Computed values

Formula & Space group & System & Functional & Remark & Result & lab value \\
\hline
RhSn5U & P4/mmm & - & hybrid DFT (HSE06) & - & formation energy -0.36 eV/atom & - \\
Au6InAl & P4/mmm & on the lattice of Pt6InAl & MACE-MPA-0 (machine-learned potential) & without LO-TO splitting & highest optical phonon frequency at Γ 263 1/cm & - \\
Al2Ti3W & P4/mmm & - & r2SCAN-L & - & formation energy -0.32 eV/atom & - \\
InNTi2 & P6_3/mmc & +0.8% biaxial strain in the (10-10) plane & PBEsol+DMFT & - & maximum PM-phase persistent d-shell moment 0.123 Bohr magnetons; largest instantaneous d-electron local moment 1.563 Bohr magnetons; quasiparticle mass renormalisation 1.213 & - \\
GaSbSc2 & Cmcm & -2.4% uniaxial strain along [001] & DFT (r2SCAN) & doubtful: the k-mesh, or the interpolation on it, may be too coarse & shortest Sc–neighbor distance in the first coordination shell 2.847 Å & - \\
Ni2In-type F2Sr & - & at 3 GPa & hybrid DFT (HSE06) & - & volume per atom 13.7 Å³ per atom & F2Sr (Fm-3m) at ambient pressure: volume 16.26 Å³/atom (diffraction) \\
C6H6IP & P2_1/m & -0.8% uniaxial strain along [010] & HSE03 & - & theoretical minimum direct band gap 3.622 eV & - \\
3R-CuO2Sc & - & - & rigid-ion Morse (force field) & - & volume per atom 12.7 Å³ per atom & volume 12.75 Å³/atom (diffraction) \\